We ran r2SCAN+rVV10 on vanadium(IV) chloride (space group P2/c) (remark: the magnetic order is undecided) and found that its magnetic moment is 0.20 μ_B/atom. When KInBr2 (space group Cmcm) is calculated with r2SCAN+rVV10, the mean atomic volume is 33.2 Å³ per atom. In experiments on Zn(OH)F (Pnma), the volume is 9.38 Å³/atom (diffraction). We ran r2SCAN+rVV10 on zinc hydroxide fluoride (space group Pmn2$_{1}$) and found that its mean atomic volume is 8.9 Å³ per atom. We ran r²SCAN on YAgSb$_{2}$ (space group P4/nmm) and found that its ΔE$_{f}$ is -0.70 eV per atom.